Simulation summary

We ran PBE on the (11-20) HgCdSSe surface (space group R3m) (film thickness 4.3 Å) and found that its calculated minimum vertical band gap is 1.569 eV.

When Ga_Si (site 2 of 4) in titanium platinum silicide (TiPt3Si4) (space group Pm) (1 of 16 replaced) is calculated with PBE, the ΔE_sub is 0.05 eV.

We ran PET-MAD-S 1.6 (machine-learned potential) on GaIn5AsP2Sb3 (space group Pm) and found that its cell volume per atom is 29.6 Å³/atom.

We ran LDA on a 2D slab of 2H-cadmium iodide (3 layers thick) and found that its calculated minimum vertical band gap is 2.316 eV. As measured, CdI2 (P63mc) has a smallest direct gap of 3.8 eV (at an unstated temperature, by optical reflectivity, on a single crystal).

When Sb substituting for Si in GeSiO4 (space group P-421m) (1 in 4) is calculated with PBEsol (remark: doubtful: it includes the strain energy of another functional's geometry), the ΔE_sub is 6.62 eV.

When V substituting for Ge in Zn2HfGeO6 (space group R3) (1 in 4) is calculated with PBEsol+U, the total spin moment m_s of the cell is 1 μ_B and the largest on-site spin moment is 1.064 μ_B.

When a 2D slab of FeMgClI3 is calculated with LAK, the net spin moment is 0.67 μB per atom.

When neutral Br_i in CsCl-type cesium bromide (32-site supercell) is calculated with PBEsol, the total spin moment m_s of the cell is 1 μ_B and the largest on-site spin moment is 0.303 μ_B.

When Hg3Zn3Te2SSe3 (space group P31m) is calculated with PET-OMAD-S+D3(BJ) (machine-learned potential), the transverse wave speed c_T in a polycrystalline solid is 1.532 km s⁻¹ and the θ_D from elastic constants is 174.1 K.

We ran PBE on Ga_Hg (site 1 of 4) in mercury zinc selenide (Hg4ZnSe5) (space group R3m) (doped with 25% gallium) and found that its calculated E_LUMO − E_HOMO is 0.000 eV.

When a 2D slab of 2H-WSSe (space group P63mc) (1L nanosheet) is calculated with LDA, the calculated band gap is 1.78 eV. In experiments on WSSe (P3m1), the optical gap is 1.84 eV (film, 1 layer, photoluminescence band centre).

When the (11-20) MgCdSSe surface (space group R3m) (film thickness 4.2 Å) is calculated with HSE06@PBE, the IP is 6.86 eV.

When hafnium zirconium sulfide (Hf3ZrS8) (space group P-3m1) is calculated with PET-OMAD-S (machine-learned potential) (remark: doubtful: it includes the strain energy of another functional's geometry), the formation enthalpy is -1.60 eV/atom.

When a (110)-oriented surface of indium lithium oxide (InLiO) (space group P4/mmm) (film thickness 10.4 Å) is calculated with PBE, the work function φ is 3.92 eV.

We ran HSE06 on a (110)-oriented surface of scandium aluminum nitride (ScAlN2) (space group P4/mmm) (film thickness 12.8 Å) and found that its calculated band gap is 2.34 eV.

When the (11-20) surface of PtPdSi4 (space group R-3m) (8.7 Å film) is calculated with PBE, the surface formation energy is 0.77 J/m².